First-principles data

compound & symmetry & case & functional & remark & mean atomic volume [Å3/atom] & experimental value \\
\hline
Zr$_{3}$Ta$_{4}$C$_{7}$ & R3m & (0001) plane strained biaxially by -3% & MACE-MPA-0 (machine-learned potential) & - & 11.5 & - \\
Nb3CrAl2C2 & P3m1 & - & hybrid DFT (HSE06) & - & 13.5 & - \\
Cu$_{2}$SnTe$_{3}$ & Imm2 & - & hybrid DFT (HSE06) & - & 29.0 & - \\
C5H14ClN3 & P21/c & - & vdW-DF3-opt2 & - & 8.5 & volume = 8.91 Å³/atom (120 K, diffraction) \\
manganese silicon telluride (Mn$_{3}$Si$_{2}$Te$_{6}$) & P$\bar{3}$1c & - & MACE-MPA-0 (machine-learned potential) & not the ground state & 28.2 & - \\
Ag$_{2}$Cd$_{2}$InGa & Pm & - & DFT (r2SCAN) & - & 20.0 & - \\
PbCdS$_{2}$ & P3m1 & - & DFT (r2SCAN) & - & 30.0 & - \\
Na$_{2}$NiCrF$_{7}$ & Imma & - & SevenNet-l3i5+D3(BJ) (machine-learned potential) & - & 12.7 & volume = 12.37 Å³/atom (diffraction) \\
Ge$_{7}$Si & P$\bar{4}$m2 & -1% uniaxial deformation along [100] & Tersoff (force field) & - & 22.1 & - \\
TiNb5NiPt & Pmm2 & +1.5% biaxial strain in the (100) plane & hybrid DFT (HSE06) & - & 16.7 & - \\
Cs$_{2}$La$_{2}$Bi$_{2}$S & I4/mmm & - & DFT (r2SCAN) & - & 44.2 & - \\
Ag$_{6}$Cu & R$\bar{3}$ & - & DFT (r2SCAN) & - & 16.5 & - \\
ScHSSe & Cmc21 & - & r2SCAN+rVV10 & - & 21.7 & - \\
beta-indium(II) selenide & - & -2% uniaxial deformation along [0001] & rVV10 & - & 30.5 & - \\
La$_{3}$NdTe$_{4}$Cl$_{4}$ & P$\bar{1}$ & - & DFT-PBEsol & - & 27.1 & - \\
C$_{4}$H$_{16}$B$_{5}$NO$_{11}$ & P1 & (001) plane strained biaxially by +1.5% & r2SCAN+D3(BJ) & doubtful: the cell isn't fully relaxed & 9.3 & unstrained C4H16B5NO11 (P1): volume = 9.50 Å³/atom (120 K, diffraction) \\